Cd5Zn2Se7 (R3m), +1% biaxial strain in the (0001) plane by DFT (r2SCAN) => harmonic average of the effective mass of holes over crystal directions 0.280 m0, strain energy per atom 1.310 meV atom⁻¹, half-trace of the in-plane stress tensor (compression negative) 0.895 GPa
Ti2NbAl5 (I4/mmm) by BEEF-vdW => mean density of states in a window of roughly ±0.2 eV centred on EF 0.631 states/eV per atom
In4GaP4As (I-4m2) by DFT-PBEsol => cell volume per atom 25 Å³ per atom
NbCoSi (R-3m) by DFT-PBEsol => C44 82.60 GPa, Poisson's ratio (Hill) 0.321, longitudinal sound velocity vl (polycrystalline) 6.567 km s⁻¹, polycrystalline shear wave velocity 3.372 km s⁻¹, θD from the mean sound velocity 456.9 K
Zr3Cr2C2N3 (I4mm) by MS1 => magnetic moment per atom 0.6 μB/atom
VPd2 (Immm), -1% biaxial strain in the (010) plane by MEAM (force field) => cell volume per atom 14 Å³ per atom [experimental value: unstrained VPd2 (Immm): volume = 14.18 Å³/atom (diffraction)]
Ni4InSn2Sb (Pmm2) by DFT-PBEsol (remark: without LO-TO splitting) => highest Γ-point phonon frequency 234 cm^-1
TaNb3P4 (P2_1/m), at 3 GPa by DFT (LDA) => mean density of states in a window of roughly ±0.4 eV centred on EF 0.575 states/eV per atom